DFT results

Q: What does GGA-PBEsol give for Fe5Pt4Mn [Pmmm]?
A: The volume per atom is 13 Å³/atom.

Q: What does r²SCAN give for orthorhombic HfGe$_{2}$ [Cmcm] (+1.5% uniaxial strain parallel to [100])?
A: The lattice parameter along the a axis is 3.838 Å, the b-axis length is 14.95 Å, the lattice parameter c is 3.728 Å, the mass density is 10.05 g cm⁻³, the nearest-neighbor distance averaged over all atoms is 2.673 Å and the shortest Hf–neighbor distance in the first coordination shell is 2.764 Å.
As measured, HfGe2 (Cmcm) has a = 3.793 Å (polycrystal, powder X-ray diffraction, on the paper's own axes).

Q: What does GGA-PBEsol give for Zr2VW3 [P4/mmm] (remark: without LO-TO splitting)?
A: The highest Γ-point phonon frequency is 275 1/cm.

Q: What does r²SCAN give for orthorhombic La$_{2}$Ru$_{3}$Pd$_{4}$ [Fmmm]?
A: The mass density is 10.13 g cm⁻³, the nearest-neighbor distance averaged over all atoms is 2.741 Å, the lattice parameter along the a axis is 5.123 Å, the b-axis length is 9.310 Å, the lattice parameter c is 13.84 Å and the mean distance between the ruthenium site and the 8 closest atoms is 2.695 Å.

Q: What does GGA-PBEsol give for Ba3SnS4 [Pmm2]?
A: The lowest optical-branch frequency at the BZ center (negative for an imaginary mode) is 37.57 1/cm.

Q: What does r²SCAN give for Fe4AuGeC2 [P-6m2]?
A: The density of states within about 0.2 eV of the Fermi energy is 0.646 states/eV per atom, the spin polarisation of the electronic states near the Fermi level is -54.22 %, the C$_{11}$ is 265.3 GPa, the C$_{12}$ is 105.3 GPa, the C$_{13}$ is 116.6 GPa and the C$_{33}$ is 256.8 GPa.

Q: What does LDA give for orthorhombic CdHg$_{3}$S$_{4}$ [Amm2]?
A: The computed bandgap energy is 0.0 eV.

Q: What does GGA-PBEsol give for rhombohedral Al$_{2}$HfVN$_{4}$ [R3m]?
A: The enthalpy of formation is -1.4 eV atom⁻¹.

Task: estimate the vdW-DF-C09 result for V6C3N [R3].
Answer: density of states within about 0.2 eV of the Fermi energy 0.664 states/eV per atom

Q: What does SevenNet-l3i5 (machine-learned potential) give for tetragonal La$_{2}$Ga$_{2}$In$_{2}$O [I4/mmm]?
A: The C$_{44}$ is 11.53 GPa, the Hill-averaged Poisson ratio is 0.323, the polycrystalline longitudinal sound velocity is 3.296 km s⁻¹, the polycrystalline shear wave velocity is 1.684 km s⁻¹ and the Debye temperature Θ$_{D}$ from the average sound velocity is 193.4 K.

Task: estimate the WC result for tetragonal LiPt$_{4}$PdSb [P4/mmm].
Answer: density of states within about 0.2 eV of the Fermi energy 0.618 states/eV per atom

Task: estimate the AM05+SOC result for cubic MnRh$_{2}$S$_{4}$ [Fd-3m].
Answer: max. atomic spin moment m$_{s}$ 3.907 μB and maximum absolute m$_{orb}$ over all atomic sites 0.016 μB

Task: estimate the HSE06+D3(BJ) result for triclinic C$_{14}$H$_{4}$S$_{12}$ [P-1].
Answer: computed lowest direct band-gap energy E$_{dir}$ 2.028 eV

Q: What does r2SCAN+SOC give for W2O5 [C2/c] (-1% biaxial strain in the (001) plane)?
A: The density of states within about 0.4 eV of the Fermi energy is 0.344 states/eV per atom.

Task: estimate the MACE-MPA-0 (machine-learned potential) result for AuMn$_3$N [P-4m2] (ε$_{biax}$ = -1.5% in the (110) plane) (remark: doubtful).
Answer: volume per atom 12 Å³/atom

Q: What does GGA-PBEsol give for rhombohedral MnTeS$_{2}$ [R-3m]?
A: The density of states within about 0.2 eV of the Fermi energy is 0.701 states/eV per atom, the mean Fermi speed is 3.867 10⁵ m/s, the spin polarisation of the electronic states near the Fermi level is -39.68 %, the max. atomic spin moment m$_{s}$ is 2.060 μB, the magneto-crystalline anisotropy energy (MAE) per volume (positive values favour an easy axis) is -1.137 MJ/m³ and the orbital moment m$_{orb}$ of the most strongly magnetic element is 0.012 μB.